According to DFT-PBE, NaCl-type InP has a DOS within ~0.2 eV of E_F of 0.555 states/eV per atom, a mean carrier speed at the Fermi energy of 7.055 10⁵ m/s, a G_H of 35.35 GPa, a Hill Young's modulus E_H of 91.54 GPa, a second-order elastic constant C11 of 147.4 GPa and a second-order elastic constant C12 of 37.89 GPa. Experiment gives InP (F-43m) a shear modulus of 34.3 GPa (isotropic average of measured elastic constants). Experiment gives InP (zincblende, F-43m) a Young's modulus of 93.8 GPa (isotropic polycrystal average).
At the rigid-ion Morse (force field) level, ZrSiO4 (F-43m, cubic) (remark: without LO-TO splitting) shows a top zone-centre optical mode of 1073 cm⁻¹. Experimentally, ZrSiO4 (zircon, tetragonal, I41/amd) has a highest zone-centre phonon of 1008 cm⁻¹ (Raman spectroscopy).
At the revPBE level, MoCoSi (F-43m, cubic) (same cell size and shape as HfCoSi) (remark: doubtful) shows a spin polarisation of the electronic states near the Fermi level of 68.30 %.
At the DFT-PBE level, YAlO3 (Imma, orthorhombic) shows a ΔH_f of -3.27 eV atom⁻¹. When YAlO3 (perovskite, Pnma) is measured, the formation enthalpy is -1813.4 kJ/mol (298 K).
At the r2SCAN+rVV10 level, Mg2ZrTiO6 (P4/mmm) (remark: doubtful) shows a hole conductivity effective mass (directional harmonic mean) of 1.560 m₀.
According to PET-MAD-S 1.6 (machine-learned potential), HfWN2 (Pmm2, orthorhombic) has an energy per atom referenced to the P-6m2-ordered phase with 25% unlike pairs of -61.87 meV/atom.
At the optB88-vdW level, In2GaAsSb2 (P3m1, trigonal) shows a bulk modulus of 41 GPa.
According to MS2, VPt2Se4Te2 (P-3m1, trigonal) (P = 6 GPa) has a magnetic moment of 0.19 μ_B/atom.
According to DFT-PBEsol, ScTaO4 (Pnc2, orthorhombic) has a lattice parameter along the a axis of 5.124 Å, a b-axis lattice constant of 4.772 Å, a unit cell dimension c of 5.665 Å, a calculated density of 6.950 g/cm^3 and an average nearest-neighbor distance ⟨d_NN⟩ of 1.949 Å.
At the DFT-PBEsol level, Sr2CuO3 (Immm, orthorhombic) (under uniaxial strain of -1.5% in the [010] direction) shows a cell volume per atom of 14.1 Å³/atom. When unstrained Sr2CuO3 (Immm) is measured, the volume is 14.54 Å³/atom (diffraction).
At the DFT (LDA) level, TaAsCl (P-3m1, trigonal) shows a DOS within ~0.4 eV of E_F of 0.451 states/eV per atom.
According to optB88-vdW, ordered K1.5Na0.5TeO4 (P-3m1, trigonal) has a computed VBM–CBM gap of 2.37 eV.
According to DFT-r2SCAN, CSi3 (P3m1, trigonal) (P = 1.5 GPa) has a DOS within ~0.4 eV of E_F of 0.150 states/eV per atom.
According to PET-OMAD-S (machine-learned potential), A15 Nb3Pt (-1.5% biaxial strain parallel to (111)) has a strain energy of 6.114 meV/atom and a mean in-plane stress σ_∥ (positive = tensile) of -3.915 GPa.
According to DFT (LDA), CdIn2S4 (Fd-3m) has a computed smallest valence-to-conduction band gap at the same k-point of 1.174 eV. In the lab, it shows a smallest direct gap of 2.47 eV (300 K, photovoltaic effect).
At the PET-MAD-S 1.6 (machine-learned potential) level, Hf2VPtSi4 (Pm, monoclinic) (under uniaxial strain of +2% in the [100] direction) shows a strain energy of 4.303 meV/atom and a uniaxial stress (tension positive) of 2.611 GPa.